DFT results

formula	symmetry	system	lab value	functional	remark	result
CsVN2	Fd-3m	-0.5% uniaxial strain along [110]	-	HSE06 hybrid DFT	-	calculated direct band gap 1.270 eV; E(ε) − E(0) 0.210 meV atom⁻¹; uniaxial stress (+ tensile, − compressive) -0.722 GPa
SnZnAg2STe3	Cm	+2% biaxial strain in the (001) plane	-	PBE0	-	calculated direct band gap 1.038 eV
CBr2Se4	Pna21	-	-	HSE06+D3	-	calculated direct band gap 2.657 eV
As2SnTeSe4	P1	-	-	r2SCAN meta-GGA	-	calculated direct band gap 1.334 eV
tetragonal CdCu2GeSe4	-	-4.5% biaxial strain in the (100) plane	unstrained CdCu2GeSe4 (I-42m): band gap 1.29 eV (300 K)	r2SCAN+D3(BJ)	doubtful: the gap is so narrow that the bands may be crossed or inverted	calculated direct band gap 0.130 eV
Hf2CN4	P-3m1	+1% biaxial strain in the (0001) plane	-	SCAN+rVV10	-	calculated direct band gap 2.926 eV
Ca2BO3F	R-3c	on the lattice of Cd2BO3F	-	HSE06 hybrid DFT	-	calculated direct band gap 5.300 eV
C6H2Br2N2O	P212121	-	-	GW (G0W0 from PBEsol)	-	calculated direct band gap 4.161 eV
calcium cadmium telluride (Ca2CdTe3)	Immm	on the lattice of Ca2MgTe3	-	RS-DDH	-	calculated direct band gap 1.984 eV
Sr4Al6O12S	I-43m	-	-	DFT (PBEsol)	-	calculated direct band gap 3.267 eV
Ga4Al3InAs6P2	Cm	-	-	HSE12	-	calculated direct band gap 2.047 eV
TiCoBi intermetallic	F-43m	-	-	PBE0	-	calculated direct band gap 3.079 eV
potassium sodium copper carbide (KNaCu2C4)	P4/mmm	-	-	HSE06 hybrid DFT	-	calculated direct band gap 2.718 eV; median of the energy distribution of optical transitions 5.718 eV
I2Br	C2	+1% uniaxial strain along [100], other dimensions held	-	HSE06+D3	doubtful: it relaxed to a cell whose proportions differ from the given one's by over 8%	calculated direct band gap 2.546 eV; reciprocal of the direction-averaged inverse hole effective mass 1.311 m_e; E(ε) − E(0) 0.001 meV atom⁻¹; uniaxial stress (+ tensile, − compressive) 0.050 GPa
GeSi7	Cm	-	-	HSE06@PBE	-	calculated direct band gap 1.470 eV
rubidium potassium copper arsenide (RbK2Cu3As2)	R-3m	-	-	mBJ	-	calculated direct band gap 1.698 eV
C8H4N2	P21/c	-	-	DFT-LDA	-	calculated direct band gap 3.333 eV
In2Al4P3Bi3	P3m1	-	-	HSE06 hybrid DFT	doubtful	calculated direct band gap 0.281 eV
Ga2Al4P3As3	Pm	-	-	mBJ	-	calculated direct band gap 2.122 eV
Cd4Mg4S7Se	P3m1	on the lattice of Mg4Zn4S7Se	-	HSE06 hybrid DFT	-	calculated direct band gap 3.155 eV; reciprocal of the direction-averaged inverse hole effective mass 0.624 m_e
sodium lanthanum titanium oxide (NaLaTi2O6)	P4/mmm	-	-	B3LYP	-	calculated direct band gap 3.918 eV
scandium silver selenide (ScAgSe2)	P-3m1	+2.25% biaxial strain in the (10-10) plane	-	r2SCAN meta-GGA	-	calculated direct band gap 1.530 eV
strontium copper oxide (SrCu2O2)	I41/amd	+2.25% uniaxial strain along [110], other dimensions held	unstrained SrCu2O2 (I41/amd): band gap 3.34 eV (polycrystal, spectroscopic ellipsometry)	DFT (PBEsol)	-	calculated direct band gap 1.721 eV
CdMgCa4P2As2	Cm	+1% biaxial strain in the (001) plane	-	r2SCANh	-	calculated direct band gap 2.229 eV
Y2C3N6	C2/m	+2% uniaxial strain along [010], other dimensions held	-	HSE06 hybrid DFT	-	calculated direct band gap 3.829 eV; E(ε) − E(0) 1.806 meV atom⁻¹; uniaxial stress (+ tensile, − compressive) 2.545 GPa
strontium zirconium oxide (SrZrO3)	Cmcm	-	-	DFT-LDA	-	calculated direct band gap 3.409 eV
yttrium scandium indium nitride (YScIn2N4)	R3m	-	-	HSE06 hybrid DFT	-	calculated direct band gap 2.147 eV
SnHgCuAgTe4	I-4	-	-	HSE06 hybrid DFT	-	calculated direct band gap 0.269 eV
barium zirconium selenide (BaZrSe3)	I4/mcm	-	-	DFT (PBEsol)	-	calculated direct band gap 0.701 eV
cesium sodium gallium bromide (Cs2NaGaBr6)	Fm-3m	-	-	DD-RSH-CAM	-	calculated direct band gap 4.051 eV
Ca6MoWO12	R-3	+3% uniaxial strain along [11-20]	-	r2SCAN0	-	calculated direct band gap 5.110 eV
zinc hafnium oxide (ZnHfO3)	I4/mcm	-	-	HSE06 hybrid DFT	-	calculated direct band gap 2.157 eV